Computed values

* orthorhombic Ta2VO6 (Pbcn): r2SCAN+U volume 11.6 A^3/atom [expt.: Ta2VO6 (P42/mnm): volume 11.05 Å³/atom (diffraction)]
* tetragonal Li2CuVSe4 (P-42m): r²SCAN volume 26.3 A^3/atom
* tetragonal SiB4Se4 (I-4): HSEsol volume 15.0 A^3/atom
* L21 AgAuZn2: r²SCAN volume 15.5 A^3/atom [expt.: volume 15.60 Å³/atom (diffraction)]
* monoclinic NaAgSe2 (C2/m): r2SCAN+rVV10 volume 25.4 A^3/atom
* CaAl3C3 (P63/mmc): r²SCAN volume 12.6 A^3/atom
* MoSeS (P-3m1): r2SCAN+rVV10 volume 19.3 A^3/atom
* tetragonal BeS (P42/mnm): r2SCAN+rVV10 volume 15.0 A^3/atom
* orthorhombic Cd2InAsS2 (Cmc21): HSE volume 26.6 A^3/atom
* orthorhombic CoFe2Se2S (Pmmn): r²SCAN volume 20.9 A^3/atom
* monoclinic In2O3 (C2/m): r²SCAN volume 13.2 A^3/atom [expt.: In2O3 (R-3c): volume 12.61 Å³/atom (diffraction)]
* trigonal Ga4Hf4N4S3 (P-3m1): r2SCAN+rVV10 volume 16.2 A^3/atom